Calculated properties

Ca$_{3}$W$_{2}$P$_{6}$ (I4/mmm, tetragonal) was studied in DFT-r2SCAN, where its density of states within about 0.4 eV of the Fermi energy equals 0.478 states/eV per atom.
HgAl$_{2}$Te$_{4}$ (P$\bar{4}$2m, tetragonal) was studied in DFT-PBEsol, where its lowest optical-branch frequency at the BZ center (negative for an imaginary mode) equals 39.42 1/cm, its mean phonon thermal conductivity κ$_{ph}$ at a temperature of 300 K equals 2.195 W/m·K, its κ$_{lat}$ ⊥ c at 300 K equals 2.540 W/m·K, its κ$_{L}$ along the c axis at 300 K equals 1.504 W/m·K and its directionally averaged lattice thermal conductivity at 300 K without isotope scattering equals 2.225 W/m·K.
LuScSe$_{2}$ (R3m, rhombohedral) was studied in HISS, where its density of states within about 0.2 eV of the Fermi energy equals 0.211 states/eV per atom and its mean Fermi speed equals 3.322 10⁵ m/s.
Within WC, Mg2NF (I41/amd) is found to have a calculated smallest valence-to-conduction band gap at the same k-point of 2.290 eV.
In4GaN5 (Imm2) was studied in HISS, where its calculated smallest valence-to-conduction band gap at the same k-point equals 1.481 eV. As measured, Ga0.2In0.8N (alloy, P63mc) has a band gap of 0.98 eV (film, 10 K, photoluminescence).
Within DFT-HSE06, Mo$_{2}$Ru$_{4}$AgAl (R$\bar{3}$m, rhombohedral) is found to have a calculated band gap of 0.00 eV.
gamma-TeO2 (P212121) (+3% shear strain between [010] and [001]) was studied in HSE06+BSE, where its real part of the complex refractive index at 589 nm with excitonic effects equals 2.415. As measured, unstrained TeO2 (P41212) has a refractive index of 2.26 (at 633 nm).
Nb$_{4}$VCrC$_{2}$N$_{4}$ (Cm, monoclinic) (ε$_{biax}$ = +1.5% in the (100) plane) was studied in DFT-PBEsol, where its average volume per atom equals 10.2 Å^3/atom.
Within DSH, NaLi2Lu3S6 (C2/m) is found to have a calculated band gap of 3.80 eV.
HfNbO4 (I-4m2) (P = 12 GPa) was studied in AM05, where its calculated band gap equals 0.00 eV.
Within DFT (LDA), Ba$_{2}$ZrPbO$_{6}$ (Fm$\bar{3}$m, cubic) (remark: doubtful) is found to have a hole conductivity effective mass (directional harmonic mean) of 1.215 m_0.
Within PBEsol+DMFT, Rh$_{3}$Ir (Pm$\bar{3}$m, cubic) is found to have a maximum PM-phase persistent d-shell moment of 0.114 Bohr magnetons, a maximum equal-time d-shell moment of 1.308 Bohr magnetons and a ratio of the quasiparticle effective mass to the band mass of 1.148.
NbRuIr2 (P4/mmm) was studied in DFT-PBEsol (remark: without LO-TO splitting), where its top zone-centre optical mode equals 189 1/cm.
Ca$_{2}$ZnO$_{3}$ (C2/m, monoclinic) was studied in DFT-r2SCAN (remark: without LO-TO splitting), where its top zone-centre optical mode equals 518 1/cm.
Ta2FeZn3 (R-3m) was studied in MACE-MPA-0 (machine-learned potential) (remark: not the ground state), where its average volume per atom equals 14.6 Å^3/atom.
Z phase (NbCrN) (uniaxial strain ∥ [001]: +2%) was studied in optB88-vdW, where its density of states within about 0.2 eV of the Fermi energy equals 0.396 states/eV per atom, its E$_{strain}$ equals 5.694 meV/atom and its uniaxial stress (+ tensile, − compressive) equals 7.853 GPa.
ordered BaGa$_{0.5}$Al$_{3.5}$ (P$\bar{4}$m2, tetragonal) was studied in SevenNet-0 (machine-learned potential), where its lowest optical-branch frequency at the BZ center (negative for an imaginary mode) equals 44.35 1/cm.
Within OFR2, Y$_{3}$ZnGa$_{3}$Ge$_{2}$ (P$\bar{6}$2m, hexagonal) (remark: doubtful: it includes the strain energy of another functional's geometry) is found to have a formation energy of -0.66 eV atom⁻¹.
Zn$_{2}$Al$_{2}$Se$_{5}$ (P$\bar{3}$m1, trigonal) was studied in TM (remark: doubtful: it includes the strain energy of another functional's geometry), where its formation energy equals -0.64 eV atom⁻¹.
PdGaO$_{2}$ (P6$_{3}$/mmc, hexagonal) was studied in optPBE-vdW (remark: without LO-TO splitting), where its top zone-centre optical mode equals 694 1/cm.
Within DFT-r2SCAN, CdZn$_{2}$S$_{2}$Se (R3m, rhombohedral) (remark: without LO-TO splitting) is found to have a top zone-centre optical mode of 323 1/cm.
Cs$_{2}$ZnGeTe$_{4}$ (I$\bar{4}$2m, tetragonal) was studied in DFT-r2SCAN, where its formation energy equals -0.74 eV atom⁻¹.
KGeBi (R3m, rhombohedral) was studied in PBEsol+D3(BJ) (remark: doubtful: it includes the strain energy of another functional's geometry), where its formation energy equals -0.18 eV atom⁻¹.
Within mBJ, Al2SSeTe (Cm) (on the lattice of Ga2SSeTe) is found to have a calculated band gap of 2.06 eV.
Be4Se3O (Amm2) was studied in DFT-r2SCAN, where its conduction-band effective mass equals 0.40 m_0.
CuI (C2/m) was studied in HSE06+D3(BJ) (remark: without LO-TO splitting), where its top zone-centre optical mode equals 256 1/cm. In the lab, CuI (zinc blende (gamma), F-43m) shows a highest zone-centre phonon of 133.3 cm⁻¹ (single crystal, 10 K, first-order Raman scattering).
TaSnSi$_{2}$CGe$_{3}$ (Cm, monoclinic) was studied in DFT-r2SCAN, where its average first-shell bond length around the Ta site equals 2.008 Å.
Within DFT-PBEsol, cotunnite-type PbF$_{2}$ is found to have a Voigt–Reuss–Hill shear modulus of 15.62 GPa, a Hill Young's modulus E$_{H}$ of 42.55 GPa, an energy relative to the fluorite phase of 12.81 meV/atom, a VRH Poisson's ratio of 0.362 and a longitudinal acoustic velocity (polycrystalline average) of 2.892 km/s. Measurements on PbF2 (fluorite, Fm-3m) find a longitudinal speed of sound of 3.431 km/s (single crystal, 300 K, Hill average of single-crystal constants, ultrasonic pulse). Measurements on PbF2 (β, Fm-3m) find a shear modulus of 22.7 GPa, a Young's modulus of 60.6 GPa and a Poisson's ratio of 0.33.
Within AM05, Ti5VC3N3 (P3m1) is found to have a density of states within about 0.4 eV of the Fermi energy of 0.361 states/eV per atom.
CuRh$_{3}$ (I4/mmm, tetragonal) was studied in DFT-PBEsol, where its elastic constant C$_{13}$ equals 202.1 GPa, its elastic constant C$_{33}$ equals 378.4 GPa, its elastic constant C$_{44}$ equals 154.3 GPa, its polarization-averaged intraband plasma energy equals 5.723 eV, its free-carrier plasma energy in the ab plane equals 6.507 eV and its intraband plasma frequency ω$_{p}$ (E ∥ c) equals 3.683 eV.
Within DFT-PBEsol, Ba$_{6}$CoNi$_{2}$Ge$_{3}$ (Cm, monoclinic) is found to have a total magnetic moment per atom of 0.07 μ_B/atom.
BaCaAg$_{2}$P$_{2}$ (P$\bar{3}$m1, trigonal) was studied in TPSS (remark: doubtful: the gap is so narrow that the bands may be crossed or inverted), where its calculated band gap equals 0.02 eV.